orthorhombic sodium silver chloride Na4AgCl5 (Immm), -1.5% uniaxial deformation along [010] by DFT-PBE -> V/N 23 Å^3/atom
CuAu-ordered GaP0.5As0.5 (P-4m2), under biaxial strain of +0.8% in the (001) plane by GFN1-xTB (tight binding) -> V/N 23 Å^3/atom
rock-salt ZrN (Fm-3m) by TPSS -> V/N 12 Å^3/atom; vs experiment: volume 11.99 Å³/atom (diffraction)
monoclinic hafnium zirconium titanium nitride Hf3ZrTi2N6 (Pm), under biaxial strain of +0.75% in the (001) plane by PET-OMAD-S (machine-learned potential) -> V/N 11 Å^3/atom
monoclinic ordered Sn0.25Si0.75O2 (C2) by rigid-ion Morse (force field) -> V/N 15 Å^3/atom
cubic Ta-Al compound TaAl12 (Im-3) by DFT-PBE -> V/N 17 Å^3/atom
cubic CdSe (F-43m) by DFT-PBEsol -> V/N 28 Å^3/atom; vs experiment: CdSe (P63mc): volume 28.05 Å³/atom (diffraction)
tetragonal sodium zinc arsenide NaZnAs (P4/nmm), under biaxial strain of +2.25% in the (001) plane by DFT-PBEsol -> V/N 21 Å^3/atom
rhombohedral yttrium gallium aluminum oxide YGaAl2O6 (R32), under biaxial strain of +2% in the (0001) plane by DFT-PBE -> V/N 11 Å^3/atom
RuIr (P-6m2), -3% biaxial strain in the (0001) plane by rev-vdW-DF2 -> V/N 13 Å^3/atom
monoclinic ordered Mg0.5Zn0.5O (Cm) by WC -> V/N 12 Å^3/atom
rhombohedral ordered In0.5AlGa0.5O3 (R3) by MACE-MPA-0 (machine-learned potential) -> V/N 10 Å^3/atom
InGaO3 II by PW91 -> V/N 12 Å^3/atom; vs experiment: volume 11.42 Å³/atom (diffraction)
hexagonal ZnSe, under biaxial strain of +1.5% in the (0001) plane by DFT-PBEsol -> V/N 23 Å^3/atom; vs experiment: unstrained ZnSe (P63mc): volume 22.39 Å³/atom (diffraction)
monoclinic ZnGa6SiN8 (Pm), under an applied pressure of 12 GPa by DFT (LDA) -> V/N 11 Å^3/atom
monoclinic hafnium tungsten sulfide HfWS4 (Pc) by PET-MAD-S 1.6 (machine-learned potential) -> V/N 19 Å^3/atom
hexagonal hafnium bismuth sulfide Hf3Bi2S3 (P-62m) by revPBE -> V/N 25 Å^3/atom
tetragonal rubidium platinum chloride Rb2PtCl4 (P4/mmm), +1% uniaxial deformation along [110] by DFT-PBEsol -> V/N 32 Å^3/atom
tetragonal niobium zirconium titanium oxide NbZr2TiO8 (P-4m2) by MACE-MPA-0 (machine-learned potential) -> V/N 11 Å^3/atom
rhombohedral Pb4Sn3S5Se2 (R3m) by PET-MAD-S 1.6 (machine-learned potential) -> V/N 27 Å^3/atom
orthorhombic cobalt palladium germanide CoPd3Ge2 (Amm2) by DFT-PBEsol -> V/N 14 Å^3/atom
Co3Cu2 (Immm) by DFT (LDA) -> V/N 10 Å^3/atom
monoclinic ordered CoNiGe0.5Si1.5 (Pm), -1% uniaxial deformation along [001] by DFT-PBEsol -> V/N 12 Å^3/atom
rhombohedral Zn-Al compound ZnAl (R-3m) by DFT-PBE -> V/N 16 Å^3/atom